MgPb3TeSe3 in Pm was studied in r2SCAN (remark: doubtful: it includes the strain energy of another functional's geometry), where its formation energy equals -0.76 eV per atom.
Within r2SCAN, Ga2Al4P3As3 in Pm is found to have a formation energy of -0.61 eV per atom.
monoclinic Ag1 Pt2 Ru3 in Cm, monoclinic was studied in PET-OMAD-S (machine-learned potential), where its formation energy equals 0.18 eV per atom.
Cu2HgSnSe4 in I-4 was studied in r2SCAN (remark: doubtful: it includes the strain energy of another functional's geometry), where its formation energy equals -0.33 eV per atom.
Within MS2, orthorhombic In3 Sc1 Zr2 in Cmmm, orthorhombic (remark: doubtful: it includes the strain energy of another functional's geometry) is found to have a formation energy of -0.45 eV per atom.
tetragonal Ag1 Au1 Cu2 in P4/mmm, tetragonal was studied in r2SCAN, where its formation energy equals 0.00 eV per atom.
rhombohedral Au2 La3 in R-3c, rhombohedral was studied in r2SCAN+SOC, where its formation energy equals -0.66 eV per atom.
Within SG4, V2Si in I4/mcm is found to have a formation energy of -0.53 eV per atom.
Within vdW-DF2, rhombohedral Mo1 N3 Ta1 W1 in R3, rhombohedral (remark: doubtful: it includes the strain energy of another functional's geometry) is found to have a formation energy of -0.57 eV per atom.
Experiment gives FePt (P4/mmm) a formation enthalpy of -0.2384 eV/atom (high-temperature direct synthesis calorimetry). rhombohedral iron platinum in R-3m, rhombohedral was studied in RPA@PBEsol (remark: doubtful: it includes the strain energy of another functional's geometry), where its formation energy equals -0.25 eV per atom.
Within PBEsol, LiCu7O4 in C2/m is found to have a formation energy of -0.57 eV per atom.
trigonal Pt2 S8 V1 Zr1 in P3m1, trigonal was studied in optPBE-vdW, where its formation energy equals -0.89 eV per atom.
Within r2SCAN, tetragonal Ag2 Mn1 Rh5 in I4/mmm, tetragonal (remark: not the ground state) is found to have a formation energy of 0.03 eV per atom.
Within LDA, tetragonal Ge4 Ir8 Li3 Mg1 in I4/mmm, tetragonal (remark: doubtful: it includes the strain energy of another functional's geometry) is found to have a formation energy of -0.27 eV per atom.
Within PBEsol, orthorhombic Ta3 Ti2 W3 in Immm, orthorhombic is found to have a formation energy of -0.04 eV per atom.
Within r2SCAN+rVV10, cubic Ag1 Al1 Ni1 Ti1 in F-43m, cubic is found to have a formation energy of -0.17 eV per atom.